r2SCAN meta-GGA predicts that W2TaHfC4 (C2/m, monoclinic) has a ΔHf of -0.43 eV per atom.

vdW-DF-cx predicts that BaAs2Cl8 (C2/m, monoclinic) has a volume of 27.2 Å3/atom.

r2SCAN meta-GGA predicts that Bi4AgNi (P4/mmm, tetragonal) has a ΔHf of 0.10 eV per atom.

r2SCAN meta-GGA gives Al4RhRu2 (R-3m, rhombohedral) a ΔHf of -0.68 eV per atom.

rVV10 gives Ru3V5 (P4/mmm, tetragonal) (+2.25% biaxial strain in the (001) plane) a D(E) averaged from about 0.2 eV below to about 0.2 eV above EF of 1.212 states/eV per atom, a strain energy per atom of 16.67 meV/atom and an avg. in-plane stress (+ = tension) of 8.542 GPa.

DFT-LDA gives V2Sn2S5Se3 (Pm) a calculated band-gap energy of 0.00 eV.

HSE06 hybrid DFT predicts that AgPd4Mo (Pmmm, orthorhombic) has a D(E) averaged from about 0.2 eV below to about 0.2 eV above EF of 0.394 states/eV per atom.

r²SCAN+rVV10 predicts that CuAg6 (R-3, rhombohedral) has a ΔHf of 0.06 eV per atom.

DFT-LDA predicts that NbNaO3 (P4mm, tetragonal) (+1.8% shear strain between [001] and [110]) (remark: doubtful) has an orientationally averaged effective hole mass (harmonic average) of 1.565 m_0.

r²SCAN+D3(BJ) predicts that C4H3F2N (Pbca) (at 2 GPa) has an orientationally averaged effective hole mass (harmonic average) of 2.052 m_0.

r²SCAN+SOC gives In6BaSi2 (P4/mmm, tetragonal) (on the lattice of BaIn6Al2) a D(E) averaged from about 0.2 eV below to about 0.2 eV above EF of 0.482 states/eV per atom.

HSE06 hybrid DFT gives Ga3ZnLa (I-4m2, tetragonal) (remark: doubtful: it includes the strain energy of another functional's geometry) a ΔHf of -0.59 eV per atom.

HSE06 hybrid DFT gives Sr6SSe3Te2 (C2/m) (on the lattice of Ba6SSe3Te2) a ⟨dNN⟩ of 3.226 Å and an average distance from the Sr site to its 6 nearest neighbors of 3.370 Å.

GW (G₀W₀@r²SCAN) predicts that Sr4N2HCl (R-3m, rhombohedral) has a calculated minimum direct band gap of 2.944 eV.

DFT (PBEsol) predicts that Ga2Fe5Cr (I4/mmm, tetragonal) has a ΔHf of -0.07 eV per atom.

DFT (PBEsol) gives TaF3Cl (Pm-3m, cubic) a volume of 13.1 Å3/atom.

r2SCAN meta-GGA gives Ga3InBAs5 (R3m, rhombohedral) (at 8 GPa) a (V − V0)/V0 of -8.522 %.

N12 predicts that vacancy-ordered double perovskite TiCs2I6 has a volume of 44.1 Å3/atom.

SevenNet-l3i5 (machine-learned potential) predicts that La4N2O3 (C2/m, monoclinic) has a shear modulus (VRH average) of 27.57 GPa, a modulus of elasticity (Hill average) of 74.54 GPa, a Hill-averaged Poisson ratio of 0.352, a longitudinal sound velocity vl (polycrystalline) of 4.459 km/s, a transverse elastic wave velocity in the polycrystal of 2.132 km/s and a Debye temperature from elastic constants of 266.5 K.

r2SCAN meta-GGA gives Cu7Sn3 (C2/m) a lattice parameter a of 14.32 Å, a length of lattice vector b of 3.904 Å, a c-axis lattice parameter of 5.445 Å, a ρ_calc of 8.944 g/cm³, a ⟨dNN⟩ of 2.657 Å and an interaxial angle β in the conventional cell of 102.4 deg.

vdW-DF2 gives C10H10Br2CdN6O2 (P-1, triclinic) (remark: doubtful) an electron effective mass m* of 4.45 m_0.

LDA (VWN) gives BiSF (Pnma) a calculated band-gap energy of 1.76 eV.

PBEsol+SOC gives ZnSc2GdN (P4/mmm, tetragonal) (at 10 GPa) a net spin moment of 1.47 Bohr magnetons per atom.

HSE06 hybrid DFT predicts that NiCu5 (Cmmm) (at 2.5 GPa) has a calculated band-gap energy of 0.00 eV.

PET-MAD-S 1.6 (machine-learned potential) predicts that MoPt4 (I4/m) (-1.2% biaxial strain in the (001) plane) has a strain energy per atom of 4.571 meV/atom and an avg. in-plane stress (+ = tension) of -4.044 GPa.

DFT-LDA gives Nb3TiC2Ge2 (P3m1) a ΔHf of -0.72 eV per atom.

rVV10 gives VS3 (P-1, triclinic) (+4.5% shear strain between [100] and [010]) a ⟨dNN⟩ of 2.224 Å, a minimum first-shell distance around V of 2.426 Å and a longest V–X distance (X = first-shell neighbor) of 2.630 Å.

r2SCAN meta-GGA predicts that Ag2ZnAlTe4 (Aem2) has a ρ_calc of 5.608 g/cm³, a ⟨dNN⟩ of 2.646 Å, a lattice parameter a of 8.908 Å, a length of lattice vector b of 8.658 Å and a c-axis lattice parameter of 12.57 Å.

HSE06 hybrid DFT gives Ta6PdSn (P3) a volume of 17.9 Å3/atom.

GFN1-xTB (tight binding) gives Si2CN4 (Aea2, orthorhombic) (+0.5% uniaxial strain along [010]) a strain energy per atom of 0.254 meV/atom and a uniaxial stress (+ tensile, − compressive) of 1.137 GPa.

When unstrained KH2PO3S (Cm) is measured, the volume is 14.40 Å³/atom (293 K, diffraction). vdW-DF predicts that KH2PO3S (Cm, monoclinic) (+3% biaxial strain in the (001) plane) has a volume of 15.7 Å3/atom.

PBEsol+DMFT predicts that Zr2Mo2CN3 (Imm2) has a largest paramagnetic-state d-shell local moment at long times of 0.196 Bohr magnetons, a maximum instantaneous local moment of a d shell of 1.711 Bohr magnetons and a mass enhancement factor of 1.153.